Calculated properties

## K4SiGeP4 (I222)
hybrid DFT (HSE06) results
ρ: 2.263 g/cm3
mean nearest-neighbor separation: 2.710 Å
lattice constant a: 6.230 Å
length of lattice vector b: 6.904 Å
cell parameter along the c axis: 13.00 Å
P-site bond length averaged over the 2 nearest neighbours: 2.310 Å

## TiZrHfTeS5 (P1)
r2SCAN+D3(BJ) results
mean Te–neighbor distance (3 nearest neighbors): 2.849 Å

## BiLaCs2S4 (P2/m), in the unit cell of Rb2LaBiS4
DFT (r2SCAN) results
lowest Γ-point phonon frequency excluding acoustic modes (imaginary reported as negative): 22.45 1/cm
average ε_∞: 5.717
n_avg (long-wavelength limit, mean over directions): 2.391

## AlSb (P42/mnm), -0.5% uniaxial strain along [110]
PET-MAD-S 1.6+D3(BJ) (machine-learned potential) results
cell volume per atom: 30 A^3/atom
measured: unstrained AlSb (F-43m): volume = 28.86 Å³/atom (diffraction)